Simulation summary

At the DFT-PBEsol level, InAl$_{2}$ [P$\bar{3}$m1] shows a V/N of 19.6 Å³/atom.
According to EAM (force field), W6Mo [Fmmm] (+2% biaxial strain in the (010) plane) has a V/N of 16.2 Å³/atom.
According to vdW-DF-C09, Ca2NbPbO6 [P4/mmm] has a V/N of 14.4 Å³/atom.
According to SevenNet-0 (machine-learned potential), LiBiO$_{3}$ (lithium bismuthate) [R$\bar{3}$c] has a V/N of 12.7 Å³/atom.
At the DFT-PBE level, ZrGeSi [Fdd2] (P = 1.5 GPa) shows a V/N of 17.2 Å³/atom.
According to revTPSS, BiAlO$_{3}$ [R3m] has a V/N of 11.1 Å³/atom.
According to DFT-PBEsol, PbTiS$_{3}$ [Pm$\bar{3}$m] has a V/N of 20.8 Å³/atom.
At the PET-MAD-S 1.6+D3(BJ) (machine-learned potential) level, In$_{3}$AlGa$_{2}$S$_{3}$Se$_{3}$ [Cm] shows a V/N of 25.2 Å³/atom.
According to DFT-r2SCAN, B2 LuAu [Pm-3m] has a V/N of 21.6 Å³/atom. In experiments on it, the volume is 21.35 Å³/atom (diffraction).
According to PET-MAD-S 1.6 (machine-learned potential), hcp Re [P63/mmc] (at 10 GPa) has a V/N of 14.2 Å³/atom. As measured, Re (P63/mmc) at ambient pressure has a volume of 14.71 Å³/atom (diffraction).
According to optB88-vdW, ordered AlP$_{0.875}$As$_{0.125}$ [R3] has a V/N of 19.5 Å³/atom.
According to PBE+U, LiPbCrF6 [P-31c] has a V/N of 14.4 Å³/atom.
According to PET-OMat-S (machine-learned potential), Ag$_{5}$CuSn$_{2}$ [Pmm2] has a V/N of 18.7 Å³/atom.
According to rigid-ion Morse (force field), tausonite (STO) (+1.6% uniaxial strain parallel to [110]) has a V/N of 12.2 Å³/atom. When unstrained SrTiO3 (Pm-3m) is measured, the volume is 11.91 Å³/atom (diffraction).
At the LAK level, CsBa$_{2}$PBr$_{2}$ [P$\bar{6}$m2] shows a V/N of 40.8 Å³/atom.
At the PET-OMat-S (machine-learned potential) level, Co$_{6}$HfSiGe$_{5}$ [P6mm] shows a V/N of 13.0 Å³/atom.
At the PET-OMat-S (machine-learned potential) level, Ti$_{3}$NbCo$_{12}$ [Cmmm] ((010) plane strained biaxially by -1.5%) shows a V/N of 11.4 Å³/atom.
According to DFT (LDA), ordered In$_{0.25}$Ga$_{0.75}$S [P3m1] has a V/N of 21.8 Å³/atom.
At the DFT-PBEsol level, ordered FeS$_{0.25}$Te$_{0.75}$ [Pmm2] shows a V/N of 20.1 Å³/atom.
At the DFT (LDA) level, ordered Cd$_{0.25}$Zn$_{0.75}$S$_{0.5}$Te$_{0.5}$ [P$\bar{4}$m2] ((001) plane strained biaxially by -1.6%) shows a V/N of 24.1 Å³/atom.
According to MACE-MPA-0 (machine-learned potential), BaHf3O6 [P4/mmm] has a V/N of 14.3 Å³/atom.
At the GFN1-xTB (tight binding) level, RuCo2NiSi8 [P4/mmm] (at 4 GPa) shows a V/N of 14.3 Å³/atom.
According to PBEsol+D3(BJ), BeO [P42/mnm] has a V/N of 7.0 Å³/atom. Experiment gives BeO (P42/mnm) a volume of 6.97 Å³/atom (diffraction).
At the DFT-r2SCAN level, Cu (copper) [Fm$\bar{3}$m] shows a V/N of 11.5 Å³/atom. As measured, it has a volume of 11.81 Å³/atom (diffraction).